Computed values

When IrAs3 (Im-3) is measured, a = 8.469 Å (skutterudite, 298 K). Calculations on iridium triarsenide (Im-3, no. 204) with optB86b-vdW yield an a of 8.540 angstrom.
In experiments on SbTeI (C2/m), a = 13.698, b = 4.229, c = 9.191 Å (monoclinic, single crystal, single-crystal XRD, on the paper's own axes). Calculations on antimony telluroiodide (C2/m, no. 12) with r2SCANh yield an a of 14.318 angstrom, a cell parameter along the b axis of 4.283 angstrom, a unit cell dimension c of 9.617 angstrom and an angle between the a and c axes of 129.99 degrees.
As measured, PdSc (Pm-3m) has a = 3.283 Å (experimental lattice constant quoted from earlier work). With PBE+D3, we obtain for PdSc (Pm-3m, no. 221) an a of 3.267 angstrom.
In the lab, YRh (Pm-3m) shows a = 3.409 Å. With vdW-DF2, we obtain for B2 YRh (Pm-3m) an a of 3.513 angstrom.
As measured, LiClO4 (Pnma) has a = 8.657, b = 6.913, c = 4.832 Å (diffraction, on the paper's own axes). With PBE, we obtain for lithium perchlorate (Pnma, no. 62) an a of 8.763 angstrom, a cell parameter along the b axis of 7.063 angstrom and a unit cell dimension c of 4.966 angstrom.
As measured, BiPS4 (Ibca) has a = 10.601, b = 11.112, c = 19.661 Å (diffraction, on the paper's own axes). With optB86b-vdW, we obtain for bismuth thiophosphate (Ibca, no. 73) an a of 10.998 angstrom, a cell parameter along the b axis of 10.665 angstrom and a unit cell dimension c of 19.390 angstrom.
Experimentally, IrZr (Pm-3m) has a = 3.318 Å (B2). With r2SCAN, we obtain for IrZr (Pm-3m, no. 221) an a of 3.292 angstrom.
Experimentally, SrPbO3 (Pnma) has a = 5.955 Å (298 K, powder XRD, on the paper's own axes). With RPBE, we obtain for orthorhombic perovskite strontium plumbate an a of 6.162 angstrom, a cell parameter along the b axis of 8.565 angstrom and a unit cell dimension c of 6.012 angstrom.
Measurements on CsAuBr3 (I4/mmm) find a = 7.787 Å (tetragonal distorted perovskite, single crystal, 298 K, single-crystal X-ray diffraction). With revTPSS, we obtain for tetragonal CsAuBr3 perovskite (I4/mmm) an a of 7.789 angstrom and a unit cell dimension c of 11.540 angstrom.
As measured, CoCl2 (R-3m) has a = 3.54 Å (CdCl2 type). With r2SCAN, we obtain for CdCl2-type cobalt(II) chloride an a of 3.548 angstrom and a unit cell dimension c of 17.922 angstrom.
In the lab, LuB2 (P6/mmm) shows a = 3.246, c = 3.704 Å (hexagonal). Calculations on AlB2-type lutetium diboride (P6/mmm, no. 191) with optB88-vdW yield an a of 3.232 angstrom and a unit cell dimension c of 3.708 angstrom.
When WCl6 (R-3) is measured, a = 6.1, c = 16.71 Å (α). Calculations on WCl6 (R-3) with r2SCAN yield an a of 6.273 angstrom and a unit cell dimension c of 17.192 angstrom.
In experiments on CsPbI3 (Pnma), a = 10.455, b = 4.801, c = 17.773 Å (powder X-ray diffraction, on the paper's own axes). Calculations on δ-CsPbI3 (Pnma) with PBE0 yield an a of 10.776 angstrom, a cell parameter along the b axis of 4.852 angstrom and a unit cell dimension c of 18.096 angstrom.
As measured, CuInTe2 (I-42d) has a = 6.179, c = 12.36 Å. With rev-vdW-DF2, we obtain for copper indium telluride (I-42d, no. 122) an a of 6.252 angstrom and a unit cell dimension c of 12.551 angstrom.
Measurements on CsGeB3O7 (Pna21) find a = 9.542, b = 9.823, c = 7.009 Å (293 K, diffraction, on the paper's own axes). With PBE+D3, we obtain for CsGeB3O7 (Pna2_1, no. 33) an a of 9.630 angstrom, a cell parameter along the b axis of 9.861 angstrom and a unit cell dimension c of 7.052 angstrom.
Experiment gives NiPr (Cmcm) a = 3.831, b = 10.543, c = 4.369 Å (diffraction, on the paper's own axes). With BEEF-vdW, we obtain for CrB-type NiPr an a of 3.879 angstrom, a cell parameter along the b axis of 10.726 angstrom and a unit cell dimension c of 4.407 angstrom.